DFT results

When cubic AlCrNiTi (No. 216) (uniaxial strain ε = +1.2% along [001]) is calculated with WC, the calculated E$_g$ is 0.00 eV. When monoclinic F$_7$NbSr (No. 11) is calculated with r2SCAN+D3(BJ)-ATM, the cell volume per atom is 13.0 Å^3/atom. We ran mBEEF on MoPt2-type Pt$_2$V (No. 71) ((001) plane strained biaxially by -1%) and found that its cell volume per atom is 13.8 Å^3/atom. In experiments on unstrained Pt2V (Immm), the volume is 14.39 Å³/atom (diffraction). We ran hybrid DFT (HSE06) on Ge2Si3C3 (P3m1) and found that its density of states N(E) averaged over approximately E$_F$ ± 0.2 eV is 0.203 states/eV per atom. We ran DD-r2SCANH on triclinic Ge$_4$P$_4$Ru (No. 1) and found that its calculated smallest direct gap is 1.873 eV. We ran DFT (r2SCAN) on monoclinic Al$_3$HfN$_3$Zr$_5$ (No. 8) and found that its lowest optical-branch frequency at the BZ center (negative for an imaginary mode) is 98.67 cm-1. We ran DFT (r2SCAN) on tetragonal GaLiPdZr (No. 119) (remark: doubtful) and found that its mean electronic dielectric constant ε$_∞$ is 19.41 and its long-wavelength index of refraction (isotropic average) is 4.406. When tetragonal AgCsMgTe$_2$ (No. 119) is calculated with mBEEF, the cell volume per atom is 34.7 Å^3/atom. We ran DD-r2SCANH on cubic H$_6$Na$_2$Pd (No. 225) (uniaxial strain ε = +2% along [001]) and found that its calculated smallest direct gap is 5.949 eV. We ran HISS on orthorhombic NbPt$_2$ (No. 71) (uniaxial strain ε = +1% along [010]) and found that its calculated E$_g$ is 0.00 eV. We ran DFT (PBEsol) on orthorhombic In$_2$NP (No. 31) and found that its lowest optical-branch frequency at the BZ center (negative for an imaginary mode) is 44.69 cm-1. We ran DFT (r2SCAN) on monoclinic Cu$_2$STe$_2$ (No. 12) ((001) plane strained biaxially by -3%) (remark: without LO-TO splitting) and found that its ω$_{max}$(Γ) is 304 cm-1.